Simulation summary

[GW (G0W0 from PBE)] zinc-blende indium monophosphide: theoretical Eg (direct) = 1.194 eV [measured: band gap = 1.35 eV (300 K)]
[LDA] wurtzite cadmium(II) telluride (space group P6_3mc): theoretical Eg (direct) = 0.531 eV [measured: CdTe (P63mc): band gap = 1.47 eV (film, UV-Vis absorption)]
[GLLB-SC] AlAs2B (space group R3m), (0001) in-plane biaxial strain of +1.6%: theoretical Eg (direct) = 0.726 eV
[PBE] ferroselite (iron diselenide): theoretical Eg (direct) = 0.967 eV